DFT results

## ordered Mg0.5Zn0.5Se (space group R3m, rhombohedral), uniaxial strain ∥ [11-20]: +0.5%
HSE06@PBE results
theoretical energy band gap: 2.62 eV

## ordered Nb0.5Ta0.5C (space group P4/mmm, tetragonal)
DFT (PBE) results
θD^el: 649.2 K

## Pt3 Ru5 (space group P-6m2, hexagonal), +1.6% isotropic strain within the (0001) plane
DFT (r2SCAN) results
a: 2.769 Å
cell length c: 17.50 Å
calculated density: 15.58 g/cm³
mean distance to the closest neighbouring atom: 2.659 Å
shortest Pt–neighbor distance in the first coordination shell: 2.731 Å
maximum distance from Pt to its first-shell neighbors: 2.857 Å

## Al1 Ba2 Nb1 O6 (space group P4/mmm, tetragonal)
MACE-MPA-0 (machine-learned potential) results
remark: without LO-TO splitting
maximum zone-center phonon frequency (no LO-TO splitting): 631 1/cm

## D022 NbAl3 (space group I4/mmm)
DFT (PBEsol) results
near-Fermi-level density of states (DOS, window half-width ≈ 0.2 eV): 0.134 states/eV per atom

## InBi3Te3 (space group R3m), +2% biaxial strain in the (0001) plane
optB88-vdW results
remark: doubtful: the average over energy may be far from the value at the Fermi level itself, and can even change the other way
near-Fermi-level density of states (DOS, window half-width ≈ 0.2 eV): 0.341 states/eV per atom

## hexagonal Ge2Sb2Te5 (space group P-3m1, trigonal), uniaxial strain ∥ [1-100]: +2%
DFT-LDA results
remark: doubtful: the gap is so narrow that the bands may be crossed or inverted
theoretical energy band gap: 0.11 eV
experiment: unstrained Ge2Sb2Te5 (hexagonal, P-3m1): optical gap = 0.5 eV

## F6 Pd1 Rb2 (space group Fm-3m, cubic), -3% isotropic strain within the (001) plane
rev-vdW-DF2 results
average volume per atom: 17.0 A^3/atom
experiment: unstrained F6 Pd1 Rb2 (Fm-3m): volume = 17.48 Å³/atom (diffraction)

## ordered Ge0.1Si0.9 (space group I-4, tetragonal)
MACE-MPA-0 (machine-learned potential) results
B0: 84 GPa

## rhombohedral SbI3
PBE+D3(BJ) results
average volume per atom: 40.3 A^3/atom
experiment: volume = 42.20 Å³/atom (diffraction)

## Ag2CeAs2 (space group P-3m1), -1.5% biaxial strain in the (10-10) plane, other dimensions held
PET-OMat-S+D3(BJ) (machine-learned potential) results
lowest ω_opt(Γ) (< 0 if imaginary): 82.71 1/cm

## ordered Hf0.5Zr0.5Se2, free-standing 2D crystal, +1.5% uniaxial strain along the shortest lattice vector
DFT (PBEsol) results
resulting in-plane strain in the transverse direction: -0.300 %